Calculated properties

Crystal; Space group; System; Theory; Remark; Result; lab value
orthorhombic PtHg₄Cu₃; Pmmm; -; r²SCAN+SOC; -; electronic DOS in a window of about ±0.2 eV centered on the Fermi energy 0.281 states/eV per atom; -
alpha2-Ti₃Al; -; -; AM05; doubtful: it includes the strain energy of another functional's geometry; ΔE_f -0.29 eV atom⁻¹; formation enthalpy -100 kJ/mol, or -0.26 eV/atom
tetragonal AuCd₂GaS₄; I4̄2m; -; r²SCAN; -; average volume per atom 23.2 Å³/atom; -
orthorhombic ordered Zn₀.₅Cd₀.₅S₀.₂₅Se₀.₂₅Te₀.₅; Amm2; biaxial ε_∥ = -2.4%, (001) plane; GGA-PBEsol; -; "a-axis length 4.099 angstrom; unit-cell parameter b 8.346 angstrom; c-axis length 12.43 angstrom; density 5.638 g/cc; average nearest-neighbor distance 2.493 angstrom; shortest S–neighbor distance in the first coordination shell 2.395 angstrom"; -
B2 CoFe; Pm-3m; -0.8% uniaxial strain along [001]; r²SCAN; -; net magnetization 2.41 Bohr magnetons per atom; unstrained CoFe (CsCl type (B2), Pm-3m): saturation moment per atom 2.35 μB (atomically ordered)
tetragonal W₂MnPd₉; P4/mmm; -; HSE; -; computed band gap 0.00 eV; -
triclinic Pt₄PdCo₇; P1̄; -; EAM (force field); -; average volume per atom 12.6 Å³/atom; -
rhombohedral AgZnIn₂; R3̄m; -; r²SCAN+D4; -; computed band gap 0.00 eV; -